Computed values

DFT (PBEsol) predicts that cobalt iron silicide (Co2FeSi) [Fm-3m] (+2.25% biaxial strain in the (001) plane) has a D(E) averaged from about 0.2 eV below to about 0.2 eV above EF of 1.160 states/eV per atom, an average vF of 2.192 10⁵ m/s, a spin polarization P close to the Fermi level of -67.01 %, a highest spin moment of any atom of 2.728 Bohr magnetons, an E_strain of 8.413 meV/atom and an average in-plane normal stress (+ tensile, − compressive) of 5.291 GPa. As measured, unstrained Co2FeSi (L2_1 full Heusler, Fm-3m) has an ordered moment of 2.6 μB (for Fe, 300 K, XMCD at L2).
r2SCAN meta-GGA gives the Au-Pd compound Au4Pd3 [I4/mmm] (remark: doubtful) a D(E) averaged from about 0.2 eV below to about 0.2 eV above EF of 0.567 states/eV per atom.
optB88-vdW predicts that AgCuCdPbSe4 [I-4] has a D(E) averaged from about 0.2 eV below to about 0.2 eV above EF of 0.260 states/eV per atom.
BLYP predicts that zirconium titanium copper silicide (ZrTiCu2Si4) [P4mm] has a D(E) averaged from about 0.2 eV below to about 0.2 eV above EF of 0.485 states/eV per atom.
HISS predicts that the Ti-Cr-Mn compound TiCr2Mn [F-43m] has a D(E) averaged from about 0.2 eV below to about 0.2 eV above EF of 0.748 states/eV per atom and an average vF of 4.039 10⁵ m/s.
v2-sregTM gives HfGe [Pnma] a D(E) averaged from about 0.2 eV below to about 0.2 eV above EF of 0.212 states/eV per atom.
rVV10 gives Cu3Au-type Pt3Pb a D(E) averaged from about 0.2 eV below to about 0.2 eV above EF of 0.337 states/eV per atom and an average vF of 2.702 10⁵ m/s.
OFR2 gives the Pd-Co compound PdCo8 [I4/mmm] (+3% biaxial strain in the (001) plane) a D(E) averaged from about 0.2 eV below to about 0.2 eV above EF of 1.079 states/eV per atom, a spin polarization P close to the Fermi level of -74.51 % and a highest spin moment of any atom of 1.804 Bohr magnetons.
DFT-LDA gives niobium nickel silicide (NbNi6Si) [P-6m2] (on the lattice of NbNi6Ga) a D(E) averaged from about 0.2 eV below to about 0.2 eV above EF of 0.420 states/eV per atom.
HSE06 hybrid DFT gives the Au-Al compound Au4Al3 [I4/mmm] a D(E) averaged from about 0.2 eV below to about 0.2 eV above EF of 0.102 states/eV per atom.
optB86b-vdW gives Y2NBi [P4/nmm] (+2% biaxial strain in the (110) plane) a D(E) averaged from about 0.2 eV below to about 0.2 eV above EF of 0.095 states/eV per atom, an E_strain of 9.935 meV/atom and an average in-plane normal stress (+ tensile, − compressive) of 3.341 GPa.
r2SCAN meta-GGA gives magnesium ruthenium telluride (MgRuTe) [F-43m] a D(E) averaged from about 0.2 eV below to about 0.2 eV above EF of 0.950 states/eV per atom, an average vF of 4.369 10⁵ m/s, a direction-averaged ωp of 5.459 eV and a direction-averaged resistivity scaling figure of merit (ρ0λ) of 8.708 10⁻¹⁶ Ω m².
DFT (PBEsol) gives calcium chromium manganese phosphide (CaCrMnP2) [I-4m2] (+3% biaxial strain in the (100) plane) a D(E) averaged from about 0.2 eV below to about 0.2 eV above EF of 0.589 states/eV per atom, a spin polarization P close to the Fermi level of -9.55 %, a highest spin moment of any atom of 1.705 Bohr magnetons, an E_strain of 12.67 meV/atom and an average in-plane normal stress (+ tensile, − compressive) of 4.220 GPa.
WC predicts that Sc6Al2CN [Fm-3m] (+2.4% uniaxial strain along [111]) has a D(E) averaged from about 0.2 eV below to about 0.2 eV above EF of 0.345 states/eV per atom.
r2SCAN meta-GGA gives the Ag-Cu-Sn compound Ag2CuSn [P4/mmm] a D(E) averaged from about 0.2 eV below to about 0.2 eV above EF of 0.287 states/eV per atom, an average vF of 11.60 10⁵ m/s, a direction-averaged ωp of 8.180 eV, an ab-plane unscreened plasma frequency of 8.215 eV, a free-carrier plasma energy in the c direction of 8.108 eV and a direction-averaged resistivity scaling figure of merit (ρ0λ) of 9.158 10⁻¹⁶ Ω m².
SCAN+rVV10 predicts that TaPtSe3Te [Cm] (-3.6% biaxial strain in the (100) plane) (remark: doubtful: the average over energy may be far from the value at the Fermi level itself, and can even change the other way) has a D(E) averaged from about 0.2 eV below to about 0.2 eV above EF of 0.560 states/eV per atom.
r2SCAN meta-GGA predicts that tetrapalladium sulfide [P-421c] (+3.6% uniaxial strain along [100], other dimensions held) has a D(E) averaged from about 0.2 eV below to about 0.2 eV above EF of 0.533 states/eV per atom, an E_strain of 12.32 meV/atom and a σ (uniaxial, tension positive) of 6.919 GPa.
HSE06 hybrid DFT gives Ca2HfZrP4 [P2/m] (on the lattice of Sr2HfZrP4) a D(E) averaged from about 0.2 eV below to about 0.2 eV above EF of 0.052 states/eV per atom.
rSCAN gives the Mg-Ti-Ga compound Mg2TiGa [P4/mmm] a D(E) averaged from about 0.2 eV below to about 0.2 eV above EF of 0.546 states/eV per atom and an average vF of 3.745 10⁵ m/s.
WC predicts that Ba2ErSbO6 [Fm-3m] has a D(E) averaged from about 0.2 eV below to about 0.2 eV above EF of 1.585 states/eV per atom, a spin polarization P close to the Fermi level of -100 % and a highest spin moment of any atom of 2.839 Bohr magnetons.
HSE06 hybrid DFT gives the Ti-W-Cu compound TiWCu [I4mm] (on the lattice of TiWAl) a D(E) averaged from about 0.2 eV below to about 0.2 eV above EF of 0.768 states/eV per atom and an average vF of 3.414 10⁵ m/s.
HSE06 hybrid DFT predicts that YAu2Mg2 [I4/mmm] has a D(E) averaged from about 0.2 eV below to about 0.2 eV above EF of 0.419 states/eV per atom.
HSE06 hybrid DFT gives the Ag-Al compound Ag5Al [P4/mmm] (+1.5% uniaxial strain along [100]) a D(E) averaged from about 0.2 eV below to about 0.2 eV above EF of 0.244 states/eV per atom, an E_strain of 1.399 meV/atom and a σ (uniaxial, tension positive) of 1.703 GPa.
DFT-LDA predicts that NbIr2 [I4/mmm] has a D(E) averaged from about 0.2 eV below to about 0.2 eV above EF of 1.298 states/eV per atom and an average vF of 3.107 10⁵ m/s.
rev-vdW-DF2 predicts that AgLaYAl [F-43m] has a D(E) averaged from about 0.2 eV below to about 0.2 eV above EF of 1.023 states/eV per atom and an average vF of 2.034 10⁵ m/s.
DFT-LDA predicts that the Au-In-Sn compound Au4InSn3 [Pmm2] (on the lattice of Au4AgSn3) (remark: doubtful: it relaxed to a cell whose proportions differ from the given one's by over 8%) has a D(E) averaged from about 0.2 eV below to about 0.2 eV above EF of 0.306 states/eV per atom.
r2SCAN meta-GGA gives MgMnCo4Au2N2 [I4/mmm] a D(E) averaged from about 0.2 eV below to about 0.2 eV above EF of 0.470 states/eV per atom, a spin polarization P close to the Fermi level of -60.69 % and a highest spin moment of any atom of 3.068 Bohr magnetons.
r2SCAN meta-GGA gives Hf4O2AsTe [P-6m2] a D(E) averaged from about 0.2 eV below to about 0.2 eV above EF of 0.565 states/eV per atom.
rMS-RPBEl predicts that lanthanum lutetium scandium oxide (La6LuScO2) [Fm-3m] (-0.5% biaxial strain in the (001) plane) has a D(E) averaged from about 0.2 eV below to about 0.2 eV above EF of 0.842 states/eV per atom, an E_strain of 0.541 meV/atom and an average in-plane normal stress (+ tensile, − compressive) of -0.480 GPa.
HSE06 hybrid DFT gives the V-Ag compound V5Ag [Cmmm] a D(E) averaged from about 0.2 eV below to about 0.2 eV above EF of 0.629 states/eV per atom.
r2SCAN meta-GGA predicts that the Hf-Zr-In compound Hf2ZrIn [P4/mmm] has a D(E) averaged from about 0.2 eV below to about 0.2 eV above EF of 0.817 states/eV per atom and an average vF of 3.598 10⁵ m/s.
mBEEF predicts that SrGa2B2N [I4/mmm] (at 5 GPa) has a D(E) averaged from about 0.2 eV below to about 0.2 eV above EF of 0.188 states/eV per atom.